Within GGA-PBEsol, a (1 1 0) slab of NaLiCl₂ (space group P4/mmm, #123) (film 5.4 angstroms in thickness) is found to have a calculated direct band gap of 5.417 eV.

When ZnIn2Se4 (I-42m) is measured, the band gap is 1.82 eV (film, 293 K, optical absorption). A (1 0 1) slab of defect stannite zinc indium selenide (space group I4̄2m, #121) (film 15.3 angstroms in thickness) was studied in r²SCAN, where its calculated direct band gap equals 1.317 eV.

BaWO₄ (barium tungstate) (space group I4₁/amd, #141) was studied in HSE06@PBE, where its calculated direct band gap equals 6.281 eV.

A (112̄0) slab of In₂PSb (space group R3m, #160) (film 4.4 angstroms in thickness) was studied in PBE+D3(BJ), where its calculated direct band gap equals 1.664 eV.